| compound | symmetry | system | method | result | measured |
|---|---|---|---|---|---|
| Na7(HPO4)2(PO4) | Pc | - | r²SCAN | maximum longitudinal piezoelectric stress coefficient 0.93 C/m2; maximum longitudinal piezoelectric strain coefficient 15.8 pC/N; largest g_33 over all crystal orientations 215.9 mV m/N; max. piezoelectric shear coefficient d_shear 27.6 pC/N; hydrostatic piezoelectric coefficient d_h 5.6 pC/N; max. k_t² 14.4 % | - |
| KAg3Se2 | C2/m | - | r2SCAN+rVV10 | V/N 23.4 A^3/atom | volume = 23.98 Å³/atom (diffraction) |
| RbAuP | Cmce | - | r²SCAN | V/N 28.7 A^3/atom | - |
| YThP2 | P4/nmm | - | r²SCAN | ρ_calc 6.56 g/cc; cohesive energy 6.01 eV/atom; D(E_F) 0.344 per eV per atom | - |
| LiBeAs | P4/nmm | gap: HSE06, wavelength: 589, thickness: 500 | r2SCAN with independent particles and HSE06's gap | variation of the optical absorption onset with polarisation 0.31 eV; α(589 nm) 0.06 per μm; photovoltaic efficiency limit for an absorber thickness of 500 nm 5.7 %; electronic contribution to the relative permittivity at the independent-particle level 8.43 | - |
| LiPt2B2 | I4/mmm | - | PBEsol | ρ_calc 12.01 g/cc; D(E_F) 0.42 per eV per atom | - |
| RbGe3As3 | Pnma | - | r2SCAN+rVV10 | ε_s 12.4 | - |
| Ag2Hg2GeO4 | C2 | temperature: 300 | Boltzmann equation in PET-MAD, on a structure that the potential relaxed and DFT didn't | average lattice thermal conductivity at 300 K from the Boltzmann transport equation with a machine-learned potential 2.32 W/mK; highest principal lattice thermal conductivity at 300 K from the Peierls–Boltzmann equation with a machine-learned force field 2.71 W/mK; lattice thermal conductivity along the least conductive direction at 300 K (BTE, machine-learned potential) 2.10 W/mK; highest-to-lowest directional ratio of lattice thermal conductivity κ_l at 300 K obtained by solving the BTE with a machine learning potential (MLP) 1.29; isotopically pure mean κ_L at 300 K (MLIP, BTE) 2.33 W/mK; mean frequency-normalised phonon linewidth at 300 K from MLIP-based Boltzmann transport 3.9 % | - |
| Cs2BeTiO4 | Pnma | - | HSE06 | calculated minimum vertical gap between the valence and conduction bands 5.73 eV | - |
| chalcopyrite silver aluminum telluride | - | temperature: 300 | Boltzmann equation in r2SCAN | avg. lattice thermal conductivity (LTC) at 300 K with the r2SCAN meta-GGA 1.61 W/mK | - |
| NaBaAg | P-6m2 | - | r2SCAN, for the best-conducting or the mean polarisation | E_pl of the lowest plasmon mode (best-conducting or average polarization) 5.34 eV | - |
| Ba2AlSi3 | Cm | - | optB86b-vdW | ρ_calc 4.12 g/cc; D(E_F) 0.48 per eV per atom | - |
| orthorhombic bismuth(III) sulfide | - | - | r2SCAN, of the electrons alone, at long wavelengths | optical birefringence 0.527; real part of the refractive index 3.447 | - |
| RbAlGeO4 | Pna21 | - | r²SCAN | heat of formation -2.47 eV/atom | - |
| BaNb2Si3O12 | P213 | - | r²SCAN | ε_s 13.7 | - |
| Ti3PtBe3Si2 | P-62m | - | r²SCAN | V/N 12.9 A^3/atom | - |